| compound | symmetry | theory | remark | atomic volume [Å³ per atom] | measured |
|---|---|---|---|---|---|
| monoclinic Ni2Pt6Nb | C2/m, #12 | MACE-MPA-0 (machine-learned potential) | - | 15 | - |
| triclinic W6Lu3LaO24 | P1, #1 | PBEsol | - | 13 | - |
| cubic SnNi4GeS8 | F-43m, #216 | HSE06 | - | 17 | - |
| monoclinic Al3Ga7 | C2/m, #12 | PBEsol | - | 17 | - |
| orthorhombic PbSnRh6 | Cmmm, #65 | SOGGA | - | 15 | - |
| rhombohedral CrInO3 | R-3, #148 | HSE06 | - | 11 | - |
| orthorhombic GaInPd4Nb2 | Pmmm, #47 | r2SCAN | - | 16 | - |
| tetragonal NiReMn2Y2Si4 | I-4, #82 | SevenNet-l3i5 (machine-learned potential) | - | 16 | - |
| monoclinic HgCd3S3Se | Cm, #8 | HSE06 | - | 26 | - |
| galena (PbS) | Fm-3m, #225 | r2SCAN | - | 27 | volume 26.06 Å³/atom (250 K, diffraction) |
| triclinic Sn2S3Se | P-1, #2 | r²SCAN+D3(BJ) | - | 24 | - |
| monoclinic Ag3Ca2BaO6 | C2/m, #12 | SevenNet-l3i5 (machine-learned potential) | - | 16 | - |
| monoclinic Ni6PtCo2 | C2/m, #12 | MACE-MPA-0 (machine-learned potential) | - | 12 | - |
| rhombohedral Sn2RbKO3 | R-3m, #166 | HSE06 | - | 23 | - |
| tetragonal Fe2WV | P4/mmm, #123 | PET-OMat-S (machine-learned potential) | - | 12 | - |
| rhombohedral Nb3TaLi3CsS12 | R-3, #148 | PBEsol | - | 19 | - |
| orthorhombic Zn5MnHf6 | Immm, #71 | SevenNet-0 (machine-learned potential) | - | 18 | - |
| monoclinic VAgLi2S3Se | Cm, #8 | PBEsol | doubtful: two programs disagree under PBEsol | 26 | - |
| orthorhombic Ti2Zr3N5 | Immm, #71 | r²SCAN+D3(BJ)+SOC | - | 11 | - |
| monoclinic GaAl3InSb5 | Cm, #8 | r2SCAN | - | 30 | - |
| tetragonal Al4GaY5 | P4/mmm, #123 | r2SCAN | - | 23 | - |
| tetragonal LiSbSe2 | I41/amd, #141 | PBEsol | - | 22 | - |
| triclinic Ga2CuAgTe3Se | P1, #1 | PBEsol | - | 27 | - |
| monoclinic Sn2CuAu8 | C2/m, #12 | HSEsol | - | 18 | - |
| tetragonal GaPtZr4 | P4/mcc, #124 | r2SCAN | - | 20 | - |
| trigonal Bi2La3S | P-3m1, #164 | PBEsol | - | 31 | - |
| rhombohedral Nb3TiCN3 | R3m, #160 | SevenNet-0 (machine-learned potential) | - | 11 | - |
| orthorhombic GaFe2Mn | Immm, #71 | PBEsol | - | 12 | - |
| monoclinic Pt2Ta2SiGe | Pm, #6 | r2SCAN | - | 16 | - |
| monoclinic ZnAg2Si2 | C2/m, #12 | r²SCAN+D3(BJ)-ATM | - | 18 | - |
| MgCd3S2Se2 | R3m | r2SCAN | - | 26 | - |
| orthorhombic Ta2Se5 | Pmmn, #59 | HSE06+D3 | - | 33 | - |